Crystal; Symmetry; Case; observed; Method; V/N [Å3/atom]
Hf2Zr2As; P-3m1, trigonal; -; -; DFT-r2SCAN; 22
ordered HgS0.5Se0.5; P3m1, trigonal; -; -; PET-OMat-S (machine-learned potential); 29
CaRhNiSi2; I-4m2, tetragonal; -; -; DFT (LDA); 15
NaHgTe; C2/m, monoclinic; -; -; DFT-r2SCAN; 34
A15 V3Sn; Pm-3n; -; volume 15.39 Å³/atom (diffraction); GAM; 15
LaTaSe4; Cmc21; -; -; DFT-r2SCAN; 27
UNBr; P4/nmm, tetragonal; -; volume 20.61 Å³/atom (diffraction); DFT-r2SCAN; 22
TaCoCuAl; Pmm2; -; -; PET-OMat-S (machine-learned potential); 14
InB3N4; Cm; -0.5% biaxial strain in the (001) plane; -; DFT-r2SCAN; 9
Cu2HgGeS2Te2; C2; -2% biaxial strain in the (010) plane; -; DFT-PBEsol; 23
Sr2N2H; C2/c, monoclinic; -; -; DFT-HSE06; 18
Sr2SeH2; I4/mmm; -; -; PET-OMAD-S (machine-learned potential); 19
HfAuIn; F-43m, cubic; -; -; DFT-PBEsol; 22
SrCu4P2; R-3m, rhombohedral; -; -; DFT (LDA); 15
In2Al2PAs3; P3m1, trigonal; -1.2% equibiaxial strain in (10-10); -; DFT-HSE06; 25
Ga5NP3As; R3m; -; -; DFT-PBEsol; 19
Nb8Ta3W; C2/m, monoclinic; -; -; DFT-r2SCAN; 18
Ca2Au2PAs; P3m1, trigonal; pressurized to 4 GPa; -; DFT-r2SCAN; 20
GaAlNP; P3m1; +1.5% uniaxial strain along [0001]; -; SCAN+rVV10; 16
MgGaAlSeS2Te; P1, triclinic; -1.6% equibiaxial strain in (001); -; HSE12; 25
TaAu; P4/nmm, tetragonal; -; -; PET-OMAD-S (machine-learned potential); 17
AgMn2InTe4; I-42m, tetragonal; -; -; MS0; 32
γ-TiCu; P4/nmm; -1.5% biaxial strain in the (110) plane; unstrained TiCu (P4/nmm): volume 14.22 Å³/atom (diffraction); DFT-r2SCAN; 14
ordered Ba0.5Sr0.5In; P4/mmm, tetragonal; -; -; rMS-RPBEl; 37
Ti3Zn2Ga; P4/mmm, tetragonal; +1.5% equibiaxial strain in (001); -; SCAN+rVV10; 15
Ba2Cd3AuGe4; C222, orthorhombic; -; -; DFT-HSE06; 24
Zr2AgAs4; P-4m2, tetragonal; -; -; PET-OMat-S (machine-learned potential); 20
ordered Ga0.8Al0.2Sb; I-4, tetragonal; -; -; PET-OMAD-S (machine-learned potential); 29
ordered Ge0.75Si0.25; R3m, rhombohedral; -; -; HSE12; 22
NbRuPtCu; Pmmm, orthorhombic; -; -; DFT-r2SCAN; 14
NiCoS2; P-4m2, tetragonal; -; -; r2SCAN+rVV10; 16
NaLi3Sr2Te4; Cm, monoclinic; -; -; DFT-r2SCAN; 30